Simulation summary

| formula | symmetry | system | functional | remark | result | measured |
|---|---|---|---|---|---|---|
| hafnium tin oxide (HfSnO₄) | Cmmm, orthorhombic | -1.5% [010] uniaxial strain | GW (G₀W₀@PBEsol) | - | calculated energy band gap 3.78 eV | - |
| In₆P₅As | C222, orthorhombic | (001)-plane biaxial strain: -0.8% | LDA | - | elastic strain energy 0.937 meV/atom; avg. in-plane stress (+ = tension) -0.746 GPa | - |
| B1 PbTe | - | - | PBE | - | ρ 7.846 g cm⁻³; avg. NN distance r_NN 3.284 Å; unit-cell parameter a 6.569 Å; average distance from the Te site to its 6 nearest neighbors 3.284 Å | density = 8242 kg/m³ (cubic, 300 K), a = 6.46 Å (cubic, 298 K) |
| TiSiO₄ | Cmmm, orthorhombic | (001)-plane biaxial strain: -0.5% | r2SCAN | - | CBM effective mass 0.93 m_0 | - |
| monoclinic ZrO2 | P21/c | at 16 GPa | WC | - | calculated energy band gap 4.27 eV | ZrO2 (P21/c) at ambient pressure: band gap = 5.5 eV |
| scandium iron oxide (ScFeO₃) | R3c, rhombohedral | - | PBEsol | doubtful | net spin moment 0.20 μB per atom | - |
| CdZnSSe | Pmm2, orthorhombic | (100)-plane biaxial strain: +2.25% | MACE-MPA-0 (machine-learned potential) | - | elastic strain energy 7.739 meV/atom; avg. in-plane stress (+ = tension) 2.188 GPa | - |
| TiGe₂TaO₆ | Fm-3m, cubic | - | PBE | - | density of states within about 0.2 eV of the Fermi energy 0.455 states/eV per atom | - |
| yttrium scandium indium arsenide (Y₃Sc₂InAs₆) | P3m1, trigonal | - | r2SCAN | - | ρ 5.535 g cm⁻³; avg. NN distance r_NN 2.821 Å; unit-cell parameter a 4.029 Å; lattice parameter c 19.65 Å; average distance from the As site to its 6 nearest neighbors 2.846 Å | - |
| SnSi₃O₈ | P1, triclinic | - | rigid-ion Morse (force field) | doubtful: it relaxed to a cell whose proportions differ from the given one's by over 8%; without LO-TO splitting | highest phonon wavenumber at q = 0 (without LO–TO splitting) 1059 cm-1 | - |
| gallium scandium indium oxide (Ga₂ScInO₆) | R3, rhombohedral | (0001)-plane biaxial strain: -1% | HSE06 | - | calculated energy band gap 4.64 eV | - |
| HgGa2S4 | P-42m | - | PBE | doubtful | static ε_r 12.5 | - |
| barium calcium tin oxide (BaCaSn₂O₆) | Fm-3m, cubic | - | MACE-MPA-0 (machine-learned potential) | - | frequency of the lowest Γ-point optical mode (negative values denote imaginary frequencies) -194.0 cm-1 | - |
| α-LiAlO2 | R-3m | -1.5% uniaxial strain along [0001] | rigid-ion Morse (force field) | - | elastic strain energy 1.425 meV/atom; uniaxial stress (+ tensile, − compressive) -3.855 GPa | - |
| PbSi2C3 | Imm2 | +0.8% uniaxial strain along [010] | PET-MAD-S 1.6+D3(BJ) (machine-learned potential) | without LO-TO splitting | highest phonon wavenumber at q = 0 (without LO–TO splitting) 848 cm-1 | - |
| SrFeCO₂ | P4/mmm, tetragonal | [001] axis strained by +1.5%, remaining dimensions unchanged | CHGNet 0.3.0 (machine-learned potential) | - | elastic strain energy 1.839 meV/atom; uniaxial stress (+ tensile, − compressive) 3.059 GPa | - |